| Crystal | Symmetry | Theory | B0 [GPa] | expt. |
|---|---|---|---|---|
| LuNi2B2C | I4/mmm, no. 139 | BEEF-vdW | 182 | - |
| zircon-type TbVO4 | - | DFT (LDA) | 155 | bulk modulus = 122 GPa (zircon, powder, 300 K, high-pressure synchrotron XRD) |
| SrGeO3 | Pm-3m | revPBE | 146 | bulk modulus = 194 GPa (powder X-ray diffraction in a diamond anvil cell) |
| Ta4AlC3 | P6_3/mmc, no. 194 | AM05 | 254 | bulk modulus = 261 GPa (powder, anvil cell compression) |